Task: estimate the r2SCAN+rVV10 result for C4H14F4N2O2V (#2).
Answer: volume 8 Å³ per atom
When C4H14F4N2O2V (P-1) is measured, the volume is 8.00 Å³/atom (125 K, diffraction).

Q: What does r²SCAN give for intermetallic ScZn4Al (#12)?
A: The volume is 16 Å³ per atom.

Q: What does r2SCAN+rVV10 give for the rubidium yttrium actinium sulfide Rb4YAc3S8 (#166)?
A: The volume is 31 Å³ per atom.

Task: estimate the r2SCAN+rVV10 result for the barium zinc selenide BaZnSe2 (#84).
Answer: volume 35 Å³ per atom

Task: estimate the r²SCAN result for intermetallic Ti2Zn5Sn (#55).
Answer: volume 16 Å³ per atom

Task: estimate the r2SCAN+rVV10 result for the palladium hafnium telluride Pd2HfTe3 (#11).
Answer: volume 25 Å³ per atom

Task: estimate the r2SCAN+rVV10 result for NaAgThBr6 (P42nm).
Answer: volume 32 Å³ per atom

Q: What does r2SCAN+U give for the copper cobalt fluoride CuCoF7 (#74)?
A: The volume is 13 Å³ per atom.

Q: What does r²SCAN give for intermetallic La5RuIn2 (#55)?
A: The volume is 32 Å³ per atom.

Q: What does r²SCAN give for gold(I) sulfide (Au2S) (#63)?
A: The volume is 24 Å³ per atom.
In experiments on Au2S (Pn-3m), the volume is 21.09 Å³/atom (diffraction).

Q: What does r²SCAN give for intermetallic Ca4MgAg (#216)?
A: The volume is 34 Å³ per atom.

Task: estimate the r²SCAN result for the barium silicide Ba3Si2 (#65).
Answer: volume 37 Å³ per atom

Q: What does r²SCAN give for the strontium yttrium gold silicide SrYAuSi3 (#69)?
A: The volume is 22 Å³ per atom.

Task: estimate the r2SCAN+rVV10 result for BrCl2GeIIn2 (#107).
Answer: volume 32 Å³ per atom

Q: What does r²SCAN give for the yttrium manganese sulfide Y2MnS4 (#227)?
A: The volume is 24 Å³ per atom.

Q: What does r²SCAN give for the potassium lithium iron phosphide KLiFe2P2 (#99)?
A: The volume is 19 Å³ per atom.

Task: estimate the r²SCAN result for intermetallic ScZnGaSn (#47).
Answer: volume 19 Å³ per atom

Task: estimate the r²SCAN result for Ca3Mg7Au4 (C2/m).
Answer: volume 23 Å³ per atom

Task: estimate the r²SCAN result for intermetallic La2MgAg2 (#127).
Answer: volume 28 Å³ per atom

Q: What does r²SCAN give for intermetallic Hf3Ga (#63)?
A: The volume is 20 Å³ per atom.

Task: estimate the r²SCAN result for intermetallic La14InAl (#123).
Answer: volume 35 Å³ per atom

Task: estimate the r²SCAN result for the gold silicide Au4Si (#229).
Answer: volume 19 Å³ per atom

Task: estimate the r²SCAN result for Ba2W2N5 (C2/m).
Answer: volume 17 Å³ per atom

Task: estimate the r²SCAN result for intermetallic La4MgGa (#6).
Answer: volume 30 Å³ per atom